Computed values

CHGNet 0.3.0 (machine-learned potential) predicts that tetragonal CsO2 (I4/mmm, No. 139) ((110) biaxial strain, ε = +2%) has a strain energy of 2.202 meV/atom and an average in-plane stress (σxx + σyy)/2 (tensile > 0) of 0.617 GPa. r2SCAN predicts that rock-salt LaS (Fm-3m) has a λ of 0.416 and an electron MFP at room temperature of 6.571 nm. r2SCAN gives calcite-type ScBO3 (R-3c, No. 167) a volume per atom of 10.1 Å3/atom. In the lab, it shows a volume of 9.93 Å³/atom (diffraction). PBEsol predicts that w-BN has a reciprocal of the direction-averaged inverse hole effective mass of 0.692 m₀, a Voigt–Reuss–Hill shear modulus of 389.4 GPa, a VRH-averaged elastic modulus E of 875.0 GPa, an elastic modulus C11 of 952.5 GPa, an elastic modulus C12 of 140.8 GPa and an elastic modulus C13 of 62.37 GPa. Experiment gives BN (hexagonal, P63/mmc) a Young's modulus of 84 GPa (ceramic, hot-pressed, parallel direction). Experiment gives BN (zincblende, F-43m) a shear modulus of 399 GPa (single crystal, Brillouin scattering). PET-OMAD-S (machine-learned potential) gives Al2GaN3 (I4/mmm) an elastic modulus C44 of 249.5 GPa, a νH of 0.208, a longitudinal wave velocity of the polycrystalline aggregate of 9.688 km/s, an isotropic aggregate VS of 5.883 km/s and an elastic Debye temperature θD of 941.8 K. r2SCAN+D4 predicts that B1 BaSe ((001) biaxial strain, ε = +0.5%) has a strain energy of 0.507 meV/atom and an average in-plane stress (σxx + σyy)/2 (tensile > 0) of 0.488 GPa. PBEsol predicts that WSiC2 (P3m1, No. 156) has an average DOS within approximately ±0.2 eV of the Fermi level of 0.266 states/eV per atom, a mean Fermi velocity ⟨vF⟩ of 4.672 10⁵ m/s, a Voigt–Reuss–Hill shear modulus of 110.8 GPa, a VRH-averaged elastic modulus E of 287.1 GPa, an elastic modulus C11 of 412.1 GPa and an elastic modulus C12 of 137.1 GPa. PBEsol gives TiRhAl2 (P4/mmm, No. 123) a calculated energy gap of 0.00 eV. PBEsol gives ordered In0.75Ga0.25P (P-43m, No. 215) a compression modulus of 71 GPa. PET-OMAD-S (machine-learned potential) predicts that Ti2HfC3 (I4/mmm, No. 139) has a heat of formation of -0.90 eV per atom. PET-OMAD-S (machine-learned potential) predicts that ordered Cd0.25Zn0.75O (Cm, No. 8) has a volume per atom of 12.8 Å3/atom. PBEsol predicts that B2PSb (R3m) (+1.5% uniaxial strain along [0001]) has a Voigt–Reuss–Hill shear modulus of 107.8 GPa, a VRH-averaged elastic modulus E of 250.1 GPa, an elastic modulus C11 of 278.3 GPa, an elastic modulus C12 of 52.69 GPa and an elastic modulus C13 of 35.16 GPa. PBEsol gives β-LiPb a volume per atom of 21.7 Å3/atom. Measurements on it find a volume of 21.84 Å³/atom (diffraction). PET-OMat-S (machine-learned potential) gives MoP (P-6m2) (+3% biaxial strain in the (10-10) plane) a volume per atom of 15.1 Å3/atom. As measured, unstrained MoP (P-6m2) has a volume of 14.35 Å³/atom (diffraction). PBE predicts that BeHgS2 (R3m) has a conduction-band effective mass of 0.16 m₀. PBEsol predicts that ordered Mg0.5Zn0.5Se (P3m1, No. 156) ((0001) biaxial strain, ε = -1.5%) has a conduction-band effective mass of 0.13 m₀. r2SCAN predicts that NaCl has a volume per atom of 22.0 Å3/atom. In the lab, it shows a volume of 22.43 Å³/atom (diffraction). r2SCAN predicts that AgCu2Sn (P-6m2, No. 187) has a unit-cell edge length a of 4.116 angstrom, a unit-cell parameter c of 4.836 angstrom, a ρ_calc of 8.276 g/cc and a nearest-neighbor distance averaged over all atoms of 2.540 angstrom. PBE+D3(BJ) predicts that AlBNP (R3m, No. 160) (under +1.5% shear between [1-100] and [0001]) has a nearest-neighbor distance averaged over all atoms of 1.763 angstrom, a minimum first-shell distance around N of 1.591 angstrom and a longest N–neighbour distance in the first coordination sphere of 1.591 angstrom. LDA predicts that GaAl2PAs2 (P3m1, No. 156) has a volume per atom of 21.5 Å3/atom. PBEsol gives TiAg (P-3m1) a volume per atom of 16.7 Å3/atom. As measured, TiAg (P4/mmm) has a volume of 17.17 Å³/atom (diffraction). rev-vdW-DF2 predicts that B1 BaTe has a calculated min. direct gap of 1.878 eV. PBEsol predicts that cubic Li3Sb ((001) biaxial strain, ε = +1.6%) has a conduction-band effective mass of 0.37 m₀. MACE-MPA-0 (machine-learned potential) predicts that TaWMo2 (P2/m) has a volume per atom of 16.4 Å3/atom.